DFT results

MnNi3Al2 [P-3m1] by r2SCAN => volume 11.9 Å³/atom
CrCuAl [I4mm] by WC (remark: not the ground state; doubtful) => volume 12.3 Å³/atom
rhombohedral CuYO₃ [R-3c] by r2SCAN => volume 10.6 Å³/atom
trigonal Ni₂RuW₂Si₄ [P3m1] by OFR2 => volume 14.6 Å³/atom
cubic GaNiPdSc [F-43m] by PBEsol => volume 14.5 Å³/atom
rhombohedral Mn₃CdSe₂Te₂ [R3m], P = 1.5 GPa by PET-OMat-S (machine-learned potential) (remark: not the ground state) => volume 28.8 Å³/atom
cubic lutetium fluoride (LuF₃) [Pm-3m], +2.4% [001] uniaxial strain by WC => volume 19.8 Å³/atom
triclinic C₁₀H₆F₆N₂O₂ [P-1] by r2SCAN+D4 => volume 9.8 Å³/atom; vs experimental value: volume 10.64 Å³/atom (294 K, diffraction)
MgLa2ZrO6 [R-3], +0.5% biaxial strain in the (0001) plane by MACE-MPA-0 (machine-learned potential) => volume 13.6 Å³/atom
Y2ScInN4 [Cmmm] by PBEsol => volume 13.2 Å³/atom
tetragonal CuCo₂Zr₃ [P4/mmm] by PBEsol => volume 15.9 Å³/atom
Ge5SiC4 [Cm] by r2SCAN => volume 14.1 Å³/atom
MAX-phase InZr₂N, +0.8% (0001) biaxial strain by SevenNet-0 (machine-learned potential) => volume 17.8 Å³/atom
PtSiGe [I-4] by MACE-MPA-0 (machine-learned potential) => volume 17.6 Å³/atom
rhombohedral Al₃Ag₄La [R-3m] by r2SCAN => volume 19.7 Å³/atom
hexagonal LaCsTe₂ [P6₃/mmc] by r2SCAN => volume 43.8 Å³/atom
Y4Pd2ZnGa [R-3m] by HSE06 => volume 22.4 Å³/atom
Pb2HfTiO6 [Fm-3m] by r2SCAN => volume 13.1 Å³/atom
Ta [Fm-3m] by r2SCAN => volume 18.6 Å³/atom; vs experimental value: Ta (P-421m): volume 18.41 Å³/atom (diffraction)
rhombohedral As₁₀Te₃ [R-3m], P = 6 GPa by r2SCAN+D3(BJ) => volume 21.3 Å³/atom
monoclinic Mn₂Gd₂O₇ [C2/m] by r2SCAN => volume 14.7 Å³/atom
tetragonal VTi₄N₄ [I4/m] by PET-OMat-S (machine-learned potential) => volume 10.3 Å³/atom
trigonal silicon carbide (SiC) [P3m1] by HSE06 => volume 10.3 Å³/atom; vs experimental value: SiC (R3m): volume 10.35 Å³/atom (diffraction)
HfSi3C4 [Amm2], Pm order by HSE06 => volume 11.6 Å³/atom
cubic BiIrTi₆ [Pm-3], P = 6 GPa by r2SCAN+SOC => volume 16.3 Å³/atom
tetragonal Cd₄Au₃ [I4/mmm] by PBEsol => volume 18.8 Å³/atom
V6MnCo [Cmmm], +1.5% biaxial strain in the (010) plane by HSE06 => volume 12.3 Å³/atom
orthorhombic PbGe₂Si₅ [Pmm2] by SCAN+rVV10 => volume 22.4 Å³/atom
C3H7AsO2 [P-1] by r2SCAN+D3(BJ) => volume 10.6 Å³/atom
cubic C₄H₁₂Br₄FeP [F-43m], -1% (001) biaxial strain by r2SCAN+D3(BJ) => volume 14.9 Å³/atom
TaVPt2 [P4/mmm] by r2SCAN => volume 15.2 Å³/atom
VPt3 [Pm-3m] by PBEsol => volume 14.5 Å³/atom; vs experimental value: volume 14.49 Å³/atom (diffraction)